| Formula | Space group | experiment | Theory | Volume per atom [Å³ per atom] |
|---|---|---|---|---|
| GeInS<sub>3</sub> | #12 | - | rVV10 | 23.5 |
| Fe2PtNi | I4/mmm | - | DFT-PBEsol | 12.1 |
| NiSiTh | #109 | - | DFT-r2SCAN | 19.4 |
| V6FeIr | Pm-3 | - | BEEF-vdW | 13.2 |
| O<sub>4</sub>SnZr | #119 | - | DFT-r2SCAN | 14.1 |
| Co<sub>3</sub>Cu<sub>3</sub>W<sub>2</sub> | #155 | - | SevenNet-0 (machine-learned potential) | 12.5 |
| V9Te5Se3 | P1 | - | DFT-PBEsol | 18.8 |
| Mn (manganese metal) | #194 | Mn (I-43m): volume 12.21 Å³/atom (298 K, diffraction) | DFT-PBEsol | 10.3 |
| AsClSe | #11 | - | rev-vdW-DF2 | 24.7 |
| HfTiTe3 | P21/m | - | DFT-r2SCAN | 26.9 |
| CuEuGa<sub>2</sub> | #63 | - | DFT-HSE06 | 20.7 |
| ordered In<sub>0.25</sub>Ga<sub>0.75</sub>Se | #8 | - | HSE06+D3 | 26.3 |
| Ac<sub>2</sub>As<sub>3</sub>Li<sub>6</sub>P | #8 | - | DFT-PBEsol | 19.5 |
| Ag<sub>5</sub>Mg<sub>5</sub>Sr<sub>2</sub> | #47 | - | DFT-r2SCAN | 23.4 |
| CoMg8 | P-62m | - | PET-OMat-S (machine-learned potential) | 20.9 |
| Rb2FeH4 | I4/mmm | - | DFT (LDA) | 18.9 |
| MoNb<sub>3</sub>Ta<sub>2</sub>W<sub>6</sub> | #71 | - | DFT-r2SCAN | 16.6 |
| Hf2SnSSe5 | Cm | - | HSE06+D3 | 25.9 |
| S<sub>8</sub>Sb<sub>4</sub>Si | #216 | - | MS2 | 25.6 |
| AgCsS<sub>3</sub> | #15 | - | DFT-r2SCAN | 28.6 |
| WSSe | Pnnm | - | r2SCAN+D3(BJ) | 19.3 |
| LaMnTiGe2 | I-4m2 | - | DFT-PBEsol | 18.8 |
| InAlTe2 | R3m | - | DFT-r2SCAN | 28.7 |
| Rb2CdCl2Br2 | I4/mmm | - | DFT-HSE06 | 34.1 |